DFT results

formula, symmetry, case, observed, functional, remark, result
tetragonal MnCo₄Ni₃, "P4̄m2, no. 115", -, -, MEAM (force field), -, lowest zone-center optical phonon frequency (negative if imaginary) 146.6 cm^-1
orthorhombic ordered Hf₀.₇₅Ti₀.₂₅C, "Cmmm, no. 65", -, -, MACE-MPA-0 (machine-learned potential), -, lowest zone-center optical phonon frequency (negative if imaginary) 127.6 cm^-1
fluorite-type SiO2, Fm-3m, -, "SiO2 (amorphous): electronic permittivity 2.13 (293 K, square of refractive index)", GGA-PBEsol, -, "lowest zone-center optical phonon frequency (negative if imaginary) 277.2 cm^-1; relative permittivity ε_r (electronic contribution, averaged over directions) 4.367"
WTaCuAl5, P4/mmm, -, -, SevenNet-l3i5 (machine-learned potential), -, lowest zone-center optical phonon frequency (negative if imaginary) 61.73 cm^-1
fluorite-type SnO2, Fm-3m, -, -, GGA-PBEsol, -, lowest zone-center optical phonon frequency (negative if imaginary) 311.5 cm^-1
orthorhombic In₂GaAs₃, "Imm2, no. 44", +2% equibiaxial strain in (001), -, GGA-PBE, -, lowest zone-center optical phonon frequency (negative if imaginary) 54.10 cm^-1
SnSi7, Amm2, -1% biaxial strain in the (001) plane, -, GGA-PBEsol, "doubtful: differences from other cells or methods may come from unequal k-meshes, smearings or other settings", lowest zone-center optical phonon frequency (negative if imaginary) 51.13 cm^-1
KNbSe3, R3m, -, -, MACE-MPA-0 (machine-learned potential), -, lowest zone-center optical phonon frequency (negative if imaginary) 33.52 cm^-1
tetragonal ordered AlAs₀.₅P₀.₅, "P4̄m2, no. 115", -, -, GGA-PBEsol, -, lowest zone-center optical phonon frequency (negative if imaginary) 113.4 cm^-1
monoclinic IrCoNi₂Si₄, "Pm, no. 6", -, -, MACE-MPA-0 (machine-learned potential), -, lowest zone-center optical phonon frequency (negative if imaginary) 107.3 cm^-1
2H-Ag, -, -, -, r²SCAN, -, lowest zone-center optical phonon frequency (negative if imaginary) 64.57 cm^-1
hexagonal AuCuSn₂, "P6̄m2, no. 187", -, -, PET-OMat-S (machine-learned potential), -, lowest zone-center optical phonon frequency (negative if imaginary) 42.92 cm^-1
tetragonal PNbS₄, "I4̄, no. 82", +2% equibiaxial strain in (001), -, GGA-PBEsol, -, lowest zone-center optical phonon frequency (negative if imaginary) 96.84 cm^-1
NiAs-type SnCu, "P6₃/mmc, no. 194", "under uniaxial strain of +1% in the [0001] direction, other dimensions fixed", -, r²SCAN, -, lowest zone-center optical phonon frequency (negative if imaginary) 105.8 cm^-1
rutile TiO2, P42/mnm, -, -, LDA, -, lowest zone-center optical phonon frequency (negative if imaginary) 94.92 cm^-1
rhombohedral Pb₃HgS₄, "R3̄m, no. 166", -, -, PET-MAD-S 1.6 (machine-learned potential), -, lowest zone-center optical phonon frequency (negative if imaginary) 33.86 cm^-1
HfSSe, -, "sheet, +3.2% uniaxial strain along a shortest lattice vector, other dimensions held", -, GGA-PBEsol, -, lowest zone-center optical phonon frequency (negative if imaginary) 103.1 cm^-1
monoclinic Ag₂CO₃, "C2/c, no. 15", -, -, GGA-PBE, -, "lowest zone-center optical phonon frequency (negative if imaginary) -80.48 cm^-1; relative permittivity ε_r (electronic contribution, averaged over directions) 4.125; long-wavelength refractive index n_∞ averaged over polarisation directions 2.031"
rhombohedral MgS₂, "R3̄m, no. 166", C2/m starting geometry, -, r²SCAN, -, "lowest zone-center optical phonon frequency (negative if imaginary) 167.5 cm^-1; relative permittivity ε_r (electronic contribution, averaged over directions) 5.382; long-wavelength refractive index n_∞ averaged over polarisation directions 2.320"
tetragonal WSi2, I4/mmm, -1.2% biaxial strain in the (001) plane, -, GGA-PBE, -, lowest zone-center optical phonon frequency (negative if imaginary) 270.8 cm^-1
orthorhombic Ca₂NiH₄, "Cmmm, no. 65", -, -, PET-OMat-S (machine-learned potential), -, lowest zone-center optical phonon frequency (negative if imaginary) -275.6 cm^-1
orthorhombic perovskite BaTiO₃, -, under uniaxial strain of +1.5% in the [001] direction, "unstrained BaTiO3 (orthorhombic, Amm2): refractive index 2.395 (at 589 nm, least principal value); unstrained BaTiO3 (tetragonal perovskite, P4mm): electronic permittivity 5.3 (single crystal, ellipsometry)", GGA-PBEsol, -, "lowest zone-center optical phonon frequency (negative if imaginary) 94.36 cm^-1; relative permittivity ε_r (electronic contribution, averaged over directions) 5.848; long-wavelength refractive index n_∞ averaged over polarisation directions 2.418"
orthorhombic ZrTaSi₂, "Pmm2, no. 25", -, -, PET-OMAD-S (machine-learned potential), doubtful: it relaxed to a cell whose proportions differ from the given one's by over 8%, lowest zone-center optical phonon frequency (negative if imaginary) 146.3 cm^-1
hexagonal LiRh, "P6̄m2, no. 187", "under biaxial strain of -3% in the (0001) plane, other dimensions fixed", -, GGA-PBEsol, -, lowest zone-center optical phonon frequency (negative if imaginary) 183.1 cm^-1